First-principles data

- Ga2AlP3 (I-4m2): DFT (LDA) calculated band gap 1.5 eV
- hexagonal Na3Sb (P6_3/mmc): HSEsol calculated band gap 1.0 eV; vs measured: band gap = 1.1 eV (hexagonal, n-type photocathode)
- fluorite-type SrCl2 (Fm-3m): DFT-PBE average volume per atom 29 Å3/atom; vs measured: volume = 28.23 Å³/atom (diffraction)
- W2Ta (I4/mmm): DFT-PBEsol N(E) within ~0.2 eV of EF 0.383 states/eV per atom, mean carrier speed at the Fermi energy 8.227 10⁵ m/s, polarization-averaged intraband plasma energy 6.911 eV, free-carrier plasma energy in the ab plane 7.104 eV, bare c-axis plasma frequency ωp,c 6.508 eV, ρ0λ averaged over transport directions 9.635 10⁻¹⁶ Ω m²
- Zr2MoN (P6_3/mmc): DFT (r2SCAN) average volume per atom 16 Å3/atom
- NbRh (P6_3/mmc): DFT (r2SCAN) basal-plane ρλ 9.040 10⁻¹⁶ Ω m², ρλ figure of merit for c-axis transport 8.399 10⁻¹⁶ Ω m²
- CuAu-ordered Ga2PAs, +2.25% biaxial strain in the (001) plane: PBE+D3 strain energy 7.859 meV atom⁻¹, mean in-plane stress σ∥ (positive = tensile) 2.492 GPa
- 2H-SiC, -2.25% biaxial strain in the (10-10) plane: GFN1-xTB (tight binding) min. optical phonon freq. at Γ (imag. as negative) 226.0 cm⁻¹
- half-Heusler TiPdGe: DFT-PBEsol average volume per atom 17 Å3/atom; vs measured: TiPdGe (P-62m): volume = 15.52 Å³/atom (293 K, diffraction)
- SrAl4 (Fmmm): DFT-PBEsol average volume per atom 22 Å3/atom
- Sr3SnTe4 (Pm-3m): DFT-PBEsol direction-averaged hole mass mh (harmonic mean) 0.087 m0, Hill shear modulus 20.87 GPa, Young's modulus (Voigt–Reuss–Hill average) 52.77 GPa, maximum zone-centre phonon frequency ω_max of the modelled cell 137.4 cm⁻¹, νH 0.264, speed of sound (longitudinal, polycrystalline) 3.516 km s⁻¹
- AlB2-type HfB2 (P6/mmm), -2.4% uniaxial strain along [0001]: DFT-PBEsol e-ph resistivity at room temperature (I ∥ ab) 4.306 micro-ohm cm, e-ph coupling constant 0.122, electron mean free path λ (300 K) 50.48 nm; vs measured: unstrained HfB2 (P6/mmm): resistivity = 10 μΩ cm
- LiAsCl6 (R-3): DFT (LDA) direction-averaged hole mass mh (harmonic mean) 0.674 m0
- GaInN2 (R3m): PET-OMAD-S (machine-learned potential) average volume per atom 13 Å3/atom
- LiTiO2 (P-3m1): MACE-MPA-0 (machine-learned potential) average volume per atom 9 Å3/atom
- Ca3PbSe4 (Pm-3m): PET-OMAD-S (machine-learned potential) bulk modulus 52 GPa
- B1 RbF, at 2 GPa: DFT-PBEsol bulk modulus 39 GPa; vs measured: RbF (Fm-3m) at ambient pressure: bulk modulus = 28 GPa (adiabatic)
- Al, +1% uniaxial strain along [110], other dimensions held: RPBE N(E) within ~0.2 eV of EF 0.396 states/eV per atom, mean carrier speed at the Fermi energy 14.93 10⁵ m/s, polarization-averaged intraband plasma energy 12.38 eV, ρ0λ averaged over transport directions 5.068 10⁻¹⁶ Ω m², strain energy 0.838 meV atom⁻¹, uniaxial stress (tension positive) 1.436 GPa; vs measured: unstrained Al (Fm-3m): plasma energy = 14.8 eV, product of resistivity and mean free path = 7.6 10⁻¹⁶ Ω m² (single crystal, by Fuchs' model, residual resistivity against thickness)
- Ca3Sb2 (P-3m1): DFT-PBEsol bulk modulus 36 GPa
- beta-SrBr2 (Fm-3m): PET-OMAD-S (machine-learned potential) bulk modulus 30 GPa
- HfMoCP (P3m1): DFT-PBEsol elastic stiffness c13 131.0 GPa, elastic stiffness c33 513.7 GPa, elastic stiffness c44 122.8 GPa, polarization-averaged intraband plasma energy 3.198 eV, free-carrier plasma energy in the ab plane 3.806 eV, bare c-axis plasma frequency ωp,c 1.306 eV
- Hf2NbC2N (P3m1): PET-OMAD-S (machine-learned potential) elastic stiffness c44 193.4 GPa, νH 0.231, speed of sound (longitudinal, polycrystalline) 6.377 km s⁻¹, transverse acoustic velocity vT in polycrystalline form 3.773 km s⁻¹, elastic Debye temperature θD 550.0 K
- breithauptite (NiSb) (P6_3/mmc): MACE-MPA-0 (machine-learned potential) elastic stiffness c44 65.30 GPa, νH 0.276, speed of sound (longitudinal, polycrystalline) 4.680 km s⁻¹, transverse acoustic velocity vT in polycrystalline form 2.605 km s⁻¹, elastic Debye temperature θD 331.1 K
- cubic BAs, +1.6% biaxial strain in the (111) plane, other dimensions held: optB88-vdW calculated minimum direct energy gap 3.177 eV; vs measured: unstrained BAs (zinc blende, F-43m): smallest direct gap = 4.12 eV (300 K, spectroscopic ellipsometry)
- vacancy-ordered double perovskite Cs2SnCl6 (Fm-3m), +1% biaxial strain in the (001) plane, other dimensions held: DFT-PBEsol (remark: doubtful) direction-averaged hole mass mh (harmonic mean) 1.751 m0
- HfZrN2 (R3m): DFT-PBEsol lattice parameter a 3.461 angstrom, c 16.97 angstrom, calculated density 8.424 g/cm³, ⟨dNN⟩ 2.105 angstrom
- CaGaSiH (P3m1), -3% biaxial strain in the (0001) plane: DFT-PBEsol (remark: without LO-TO splitting) highest Γ-point phonon frequency 1154 cm⁻¹
- Li2CaGeO4 (I-42m), +4.5% biaxial strain in the (001) plane: PBEsol+D3 strain energy 22.54 meV atom⁻¹, mean in-plane stress σ∥ (positive = tensile) 7.051 GPa
- InCu (P4/nmm): DFT-PBEsol basal-plane ρλ 6.896 10⁻¹⁶ Ω m², ρλ figure of merit for c-axis transport 6.952 10⁻¹⁶ Ω m²
- Al2NP (P3m1): PET-OMAD-S (machine-learned potential) E_form -0.7 eV per atom
- CaAu5 (F-43m): PET-OMat-S (machine-learned potential) E_form -0.4 eV per atom
- 3R-CaSi2 (R-3m), at 4 GPa: DFT-PBEsol ρλ figure of merit for c-axis transport 32.54 10⁻¹⁶ Ω m²